Formula	Symmetry	System	Functional	Remark	Result	lab value
Al$_2$PtNi	P4/mmm, No. 123	-	vdW-DF	-	density of electronic states g(E) within roughly 0.2 eV on either side of the Fermi level 0.429 states/eV per atom; Fermi velocity averaged over the Fermi surface 6.618 10⁵ m/s	-
AuAgNi$_6$	P4/mmm, No. 123	spin-polarized, FM	rVV10+SOC	-	density of electronic states g(E) within roughly 0.2 eV on either side of the Fermi level 1.445 states/eV per atom; highest spin moment of any atom 0.542 μ_B; magnitude of the largest atomic orbital magnetic moment 0.068 μ_B	-
AlAuLa	C2/m, No. 12	-	HSEsol	-	density of electronic states g(E) within roughly 0.2 eV on either side of the Fermi level 0.460 states/eV per atom; polycrystalline shear modulus in the Voigt-Reuss-Hill approximation 23.09 GPa; VRH-averaged elastic modulus E 61.76 GPa; ν$_{VRH}$ 0.338; isotropic aggregate V$_P$ 3.394 km/s; transverse sound velocity v$_t$ of the polycrystalline aggregate 1.681 km/s	-
Cu$_3$AsS$_4$	P$\bar{4}$3m, No. 215	-	HSEsol	-	density of electronic states g(E) within roughly 0.2 eV on either side of the Fermi level 0.109 states/eV per atom	-
Ag$_2$PdSe	Cmcm, No. 63	-	PBEsol	-	density of electronic states g(E) within roughly 0.2 eV on either side of the Fermi level 0.148 states/eV per atom	-
GaY$_3$Se$_2$	Immm, No. 71	6 GPa	optB86b-vdW	-	density of electronic states g(E) within roughly 0.2 eV on either side of the Fermi level 0.226 states/eV per atom	-
PdBaF$_5$	Immm, No. 71	-	WC	-	density of electronic states g(E) within roughly 0.2 eV on either side of the Fermi level 0.087 states/eV per atom	-
ordered Hf$_{0.5}$Zr$_{0.5}$IrCoPb	P$\bar{4}$m2, No. 115	-	r2SCAN	doubtful: it relaxed to a cell whose proportions differ from the given one's by over 8%	density of electronic states g(E) within roughly 0.2 eV on either side of the Fermi level 0.089 states/eV per atom; spin polarization near the Fermi level 98.37 %; polycrystalline shear modulus in the Voigt-Reuss-Hill approximation 51.86 GPa; VRH-averaged elastic modulus E 141.1 GPa; elastic constant C$_{11}$ 256.4 GPa; elastic constant C$_{12}$ 99.80 GPa	-
Hf3ZrSi2Te2	P3m1	-	HSE06	-	density of electronic states g(E) within roughly 0.2 eV on either side of the Fermi level 0.196 states/eV per atom	-
LaZrC2	R-3m	on the lattice of LaZrN2	PBEsol	-	density of electronic states g(E) within roughly 0.2 eV on either side of the Fermi level 0.809 states/eV per atom; Fermi velocity averaged over the Fermi surface 3.419 10⁵ m/s	-
InBP2	P3m1	-1.5% biaxial strain in the (0001) plane	PBEsol	-	density of electronic states g(E) within roughly 0.2 eV on either side of the Fermi level 0.202 states/eV per atom; E(ε) − E(0) 4.483 meV/atom; average of the two in-plane principal stresses (tension taken as positive) -2.515 GPa	-
Al$_4$Ni$_5$Mo	P4/mmm, No. 123	-	MS2	-	density of electronic states g(E) within roughly 0.2 eV on either side of the Fermi level 0.599 states/eV per atom	-
La6GeBi2	Amm2	-	mBEEF	-	density of electronic states g(E) within roughly 0.2 eV on either side of the Fermi level 1.049 states/eV per atom	-
FeCo5Al4	P4/mmm	at 20 GPa	LDA	-	density of electronic states g(E) within roughly 0.2 eV on either side of the Fermi level 0.469 states/eV per atom; spin polarization near the Fermi level -13.11 %; highest spin moment of any atom 2.572 μ_B; MCA energy (positive for easy-axis anisotropy) 0.004 meV/atom; magnetocrystalline anisotropy energy density (positive for an easy axis) 0.057 MJ/m³; element-resolved orbital moment for the most magnetic element 0.062 μ_B	-
1T-phase tungsten diselenide	-	-	LDA	-	density of electronic states g(E) within roughly 0.2 eV on either side of the Fermi level 0.434 states/eV per atom; Fermi velocity averaged over the Fermi surface 3.975 10⁵ m/s	-
Au$_5$CaSi$_2$	Immm, No. 71	uniaxial strain ∥ [010]: -0.5%	r²SCAN+SOC	-	density of electronic states g(E) within roughly 0.2 eV on either side of the Fermi level 0.300 states/eV per atom	-
PdNbTa	P4/nmm, No. 129	-	LDA	-	density of electronic states g(E) within roughly 0.2 eV on either side of the Fermi level 0.773 states/eV per atom	-
BaCeCo2O6	P4/mmm	-	r2SCAN	-	density of electronic states g(E) within roughly 0.2 eV on either side of the Fermi level 0.714 states/eV per atom; spin polarization near the Fermi level -67.86 %	-
AgAl	P213	-	MS2	-	density of electronic states g(E) within roughly 0.2 eV on either side of the Fermi level 0.213 states/eV per atom	-
GaFeZr$_2$C	P4/mmm, No. 123	-	PBEsol	not the ground state	density of electronic states g(E) within roughly 0.2 eV on either side of the Fermi level 0.648 states/eV per atom; spin polarization near the Fermi level 8.44 %; highest spin moment of any atom 1.502 μ_B	-
Pd$_5$Y$_2$Si$_2$	P4/mmm, No. 123	-	rev-vdW-DF2	-	density of electronic states g(E) within roughly 0.2 eV on either side of the Fermi level 0.334 states/eV per atom	-
trigonal Pt$_3$SSe$_4$Te	#156	-	rev-vdW-DF2	-	density of electronic states g(E) within roughly 0.2 eV on either side of the Fermi level 0.332 states/eV per atom	-
TaHfSe$_4$	P$\bar{3}$m1, No. 164	-	r2SCAN	-	density of electronic states g(E) within roughly 0.2 eV on either side of the Fermi level 0.389 states/eV per atom	-
V$_2$WGe$_2$Si$_4$	C2/m, No. 12	-	r2SCAN	-	density of electronic states g(E) within roughly 0.2 eV on either side of the Fermi level 0.340 states/eV per atom	-
ErTiSi	P4/nmm	+1.6% biaxial strain in the (110) plane	r2SCAN	doubtful: the cells may be in different spin or electronic states, so their differences needn't come from the stated change	density of electronic states g(E) within roughly 0.2 eV on either side of the Fermi level 1.366 states/eV per atom; spin polarization near the Fermi level -38.03 %; highest spin moment of any atom 3.009 μ_B; E(ε) − E(0) -117.5 meV/atom; average of the two in-plane principal stresses (tension taken as positive) 4.689 GPa	unstrained ErTiSi (P4/nmm): ordered moment 8.4 μB (for Er, 2 K, neutron powder diffraction)
CuPd$_2$Al	P4/mmm, No. 123	-	MVS	-	density of electronic states g(E) within roughly 0.2 eV on either side of the Fermi level 0.200 states/eV per atom; Fermi velocity averaged over the Fermi surface 6.937 10⁵ m/s	-
NbMnFe	Imma	+1% uniaxial strain along [100]	PBEsol	-	density of electronic states g(E) within roughly 0.2 eV on either side of the Fermi level 1.289 states/eV per atom; E(ε) − E(0) 1.118 meV/atom; longitudinal stress in uniaxial tension (+) or compression (−) 2.917 GPa	-
Sn$_2$CuBeAs$_4$	I$\bar{4}$, No. 82	-	PBEsol+D3	-	density of electronic states g(E) within roughly 0.2 eV on either side of the Fermi level 0.372 states/eV per atom	-
Al$_6$W$_2$Nb	C222, No. 21	6 GPa	TM	-	density of electronic states g(E) within roughly 0.2 eV on either side of the Fermi level 0.744 states/eV per atom	-
In$_2$Au$_4$Ca	I4/mmm, No. 139	-	HSE06	-	density of electronic states g(E) within roughly 0.2 eV on either side of the Fermi level 0.250 states/eV per atom	-
GaZr$_4$SiC$_2$	P$\bar{6}$m2, No. 187	(10$\bar{1}$0) in-plane biaxial strain of +1.2%	BEEF-vdW	-	density of electronic states g(E) within roughly 0.2 eV on either side of the Fermi level 0.367 states/eV per atom	-
PtSn$_2$Te$_6$	P$\bar{3}$m1, No. 164	-3.6% biaxial (10$\bar{1}$0) strain at constant perpendicular cell length	rev-vdW-DF2	-	density of electronic states g(E) within roughly 0.2 eV on either side of the Fermi level 0.517 states/eV per atom; average of the two in-plane principal stresses (tension taken as positive) -5.389 GPa	-